Computed values

NbWO4 [P2_1/c, no. 14], under an applied pressure of 2 GPa / DFT-PBE / lattice parameter a 5.013 Å / b lattice parameter 5.052 Å / cell length c 5.045 Å / ρ 8.857 g/cm³ / mean nearest-neighbor separation 2.031 Å / shortest Nb–neighbor distance in the first coordination shell 2.065 Å
hcp Rh [P63/mmc], -1% uniaxial strain along [0001] / DFT-PBE / average lateral strain 0.321 %
AgOsCa2O6 [Fm-3m] / rVV10 / mean atomic volume 13.9 Å³ per atom
TiSi2C3 [P6_3mc, no. 186] / DFT-PBEsol / average electron effective mass 0.91 m₀
CsCl-type TiCu / EAM (force field) / bulk modulus 115 GPa
GdIr2Ga3 [Cmcm, no. 63] / PBE+U / mean atomic volume 17.9 Å³ per atom
Ga3AlAs4 [Cm], -4.5% biaxial strain in the (010) plane, other dimensions held / GFN1-xTB (tight binding) / energy difference ΔE with respect to the unstrained lattice 45.93 meV per atom / mean in-plane stress (negative in compression) -7.570 GPa
AgBiCl4, free-standing 2D crystal / HSEsol / valence band maximum below the vacuum level 7.28 eV
Ga4AlNAs4 [R3m, no. 160] / DFT-PBEsol / ρ 5.032 g/cm³ / mean nearest-neighbor separation 2.300 Å / lattice parameter a 3.867 Å / cell length c 47.36 Å / N-site bond length averaged over the 4 nearest neighbours 2.198 Å
Na2MgPb [P6_3/mmc, no. 194] / MACE-MPA-0 (machine-learned potential) / mean atomic volume 29.1 Å³ per atom [lab value: volume = 28.75 Å³/atom (293 K, diffraction)]
sphalerite (zinc(II) sulfide), biaxially strained by +2.4% in the (001) plane, cell otherwise fixed / GW (G0W0@PBE) / computed band gap 3.06 eV [lab value: unstrained ZnS (β, F-43m): band gap = 3.66 eV]
half-Heusler LaPtBi [F-43m] / DFT-PBEsol / ρ 11.14 g/cm³ / mean nearest-neighbor separation 2.973 Å / lattice parameter a 6.866 Å / La-site bond length averaged over the 4 nearest neighbours 2.973 Å [lab value: a = 6.867 Å]
LaLuAl2O6 [I-42m, no. 121] / HSE06@PBE / computed min. direct gap 5.592 eV
monoclinic barium bismuth oxide [C2/m, no. 12] / DFT (r2SCAN) / shortest Bi–neighbor distance in the first coordination shell 2.127 Å / longest center-to-vertex distance in the Bi coordination polyhedron 2.303 Å
HfRu2IrO8 [C2/m, no. 12], +2.4% axial strain in the [100] direction / DFT-PBE / lattice parameter a 9.497 Å / b lattice parameter 6.258 Å / cell length c 4.587 Å / ρ 8.539 g/cm³ / mean nearest-neighbor separation 1.992 Å / shortest Ir–neighbor distance in the first coordination shell 2.016 Å
ScAgS2 [R3m, no. 160] / DFT-PBE / mean atomic volume 21.1 Å³ per atom
ordered Hf0.4Zr0.6O2 [R-3m, no. 166], under an applied pressure of 5 GPa / SevenNet-0+D3(BJ) (machine-learned potential) / mean atomic volume 10.8 Å³ per atom
Hf3S2Te3Se, sheet / PW91 / vacuum work function 4.86 eV
hexagonal molybdenum monophosphide, -2% (0001) biaxial strain / PET-MAD-S 1.6 (machine-learned potential) / energy difference ΔE with respect to the unstrained lattice 12.42 meV per atom / mean in-plane stress (negative in compression) -7.090 GPa
ZrSSe, free-standing 2D crystal / DFT (r2SCAN) / electron affinity χ 5.17 eV
NiPdRh4S8 [F-43m, no. 216], under an applied pressure of 6 GPa / DFT-PBEsol / density of states N(E) averaged over approximately E_F ± 0.4 eV 0.571 states/eV per atom
HfNbO4 [P-4m2, no. 115] / DFT (LDA) / density of states N(E) averaged over approximately E_F ± 0.2 eV 0.656 states/eV per atom
rutile (titanium(IV) oxide), uniaxial ε_[001] = -2.4%, ε_⊥ = 0 / PBE+D3(BJ)-ATM (remark: doubtful) / average electron effective mass 0.81 m₀ [lab value: unstrained TiO2 (anatase, I41/amd): electron mass = 1 m_e (approximate)]
MgCl2 (anhydrous magnesium chloride) [Pnnm, no. 58] / DFT (r2SCAN) (remark: without LO-TO splitting) / maximum zone-center phonon frequency (no LO-TO splitting) 318 cm-1
ordered Cu2Sb0.25As0.75 [Amm2, no. 38] / SCAN / density of states N(E) averaged over approximately E_F ± 0.4 eV 0.316 states/eV per atom
Ni3Co3Sn2 [Pmm2, no. 25] / PET-OMat-S (machine-learned potential) / bulk modulus 158 GPa
In2Al4AsPSb4 [P3m1, no. 156] / DFT-PBE (remark: doubtful) / elastic stiffness coefficient c44 23.74 GPa / VRH Poisson's ratio 0.303 / theoretical Vickers hardness (H_v, empirical model) 3.338 GPa / polycrystalline longitudinal sound velocity 4.224 km s⁻¹ / transverse sound velocity v_t of the polycrystalline aggregate 2.244 km s⁻¹ / Debye temperature (elastic) 242.1 K
zinc-blende SiGe [F-43m], +0.75% biaxial strain in the (001) plane / Tersoff (force field) / energy difference ΔE with respect to the unstrained lattice 1.130 meV per atom / mean in-plane stress (negative in compression) 1.126 GPa
SrVGe2O7 [Cmcm, no. 63] / PBE+U / E_form -2.46 eV/atom
elpasolite cesium lithium lanthanum chloride [Fm-3m, no. 225], under an applied pressure of 1.5 GPa / r²SCAN+SOC / computed min. direct gap 5.207 eV
MgPbO2 [P4mm, no. 99] / rev-vdW-DF2 / E_form -1.80 eV/atom
ZrTa7Si8 [Amm2, no. 38] / PET-OMat-S (machine-learned potential) (remark: without LO-TO splitting) / maximum zone-center phonon frequency (no LO-TO splitting) 404 cm-1